crystal, symmetry, case, functional, remark, result, measured
BiSeI, P21/m, +0.5% biaxial strain in the (100) plane, mBEEF, -, electron effective mass m* 0.28 m₀, -
Ga1 In1 N2, Pmc2₁, -, LDA, -, harmonic mean of the directional hole effective masses 0.208 m₀, -
C1 K1 N1, Pmmn, -, r2SCAN, -, compression modulus 18 GPa, "C1 K1 N1 (NaCl type, Fm-3m): bulk modulus 14.3 GPa"
Au1 Ce1 Ge1, P6₃mc, -0.8% isotropic strain within the (112̄0) plane, r2SCAN, "doubtful: the average over energy may be far from the value at the Fermi level itself, and can even change the other way", average DOS within approximately ±0.2 eV of the Fermi level 2.706 states/eV per atom, -
As2 K3 Na6 O12 Sb1, I222, -, PBEsol, -, computed band-gap energy 2.96 eV, -
Ga3 Pu1, Pm3̄m, -, PBEsol, doubtful: the result may have an error that comes from the set-up or the analysis, highest spin magnetic moment among all atomic sites 4.843 Bohr magnetons, -
hcp Cu, P63/mmc, -, HSE03, -, computed band-gap energy 0.00 eV, "Cu (Fm-3m): band gap 0 eV (a metal, no gap)"
C₁₀H₆In₂F₄N₄, C2/m, -, rVV10, doubtful, harmonic mean of the directional hole effective masses 2.538 m₀, -
Sc5Hf3As8, R-3m, -, AM05, doubtful: it includes the strain energy of another functional's geometry, formation energy from the elements -1.30 eV/atom, -
Mn2 Sn1, P6̄2m, in the Mn₂Ge lattice, PBEsol, -, average DOS within approximately ±0.2 eV of the Fermi level 0.778 states/eV per atom; spin polarization around the Fermi energy -17.87 %; highest spin magnetic moment among all atomic sites 2.789 Bohr magnetons, -
NbWS2Se2, P-3m1, -, r²SCAN+D3(BJ)-ATM, -, formation energy from the elements -0.95 eV/atom, -
Ge1 Ni1 Ti1, P6̄2m, -, optPBE-vdW, -, volume per atom 14.1 Å³/atom, -
YSc2In2N5, C2/m, -, MACE-MPA-0 (machine-learned potential), -, compression modulus 168 GPa, -
CuAlSe2, Pmn21, -, SevenNet-0 (machine-learned potential), -, volume per atom 22.4 Å³/atom, CuAlSe2 (I-42d): volume 21.54 Å³/atom (diffraction)
C₆H₈N₈O₈, C2/m, -, rVV10, -, electron effective mass m* 1.44 m₀, -
Cd2 Hg5 S7, R3m, -, Stillinger-Weber (force field), -, polycrystalline shear modulus in the Voigt-Reuss-Hill approximation 28.59 GPa; aggregate Young's modulus Y (VRH) 74.99 GPa; second-order elastic constant C11 106.6 GPa; second-order elastic constant C12 47.98 GPa; second-order elastic constant C13 43.99 GPa; second-order elastic constant C33 112.1 GPa, -
Ir1 O12 Y6, R3̄, -, optPBE-vdW, -, net spin moment 0.16 μ_B/atom, -
Ag2 Bi1 Ga1 Se4, P1̄, "chemically ordered, C2/m", MS-PBEl, -, average DOS within approximately ±0.4 eV of the Fermi level 0.226 states/eV per atom, -
Cs3 Nb1 O8, I4̄2m, in the Rb₃NbO₈ lattice, GW (G0W0 from HSE06), -, "computed direct gap E_g,dir 6.281 eV", -
Ag3 Al3 Co2, P4/mmm, P = 2.5 GPa, PBEsol, -, volume per atom 13.8 Å³/atom, -
Co3 Ga1 Ti2, R3̄m, in the Sc₂Co₃Ga lattice, PBEsol, -, average DOS within approximately ±0.2 eV of the Fermi level 1.072 states/eV per atom, -
Mg1 S4 Ta2, Imm2, -, SevenNet-0 (machine-learned potential), -, polycrystalline shear modulus in the Voigt-Reuss-Hill approximation 32.59 GPa; aggregate Young's modulus Y (VRH) 87.85 GPa; polycrystalline Poisson's ratio ν (Hill average) 0.348; aggregate compressional wave velocity V_P 4.601 km/s; isotropic aggregate V_S 2.221 km/s; Debye temperature Θ_D from the average sound velocity 281.2 K, -
1T-TiSe₂, -, -, LDA, -, average DOS within approximately ±0.2 eV of the Fermi level 0.339 states/eV per atom; average v_F 3.629 10⁵ m/s, -
Al4 Co3 Pt1, P4/mmm, -, LDA, -, volume per atom 11.7 Å³/atom, -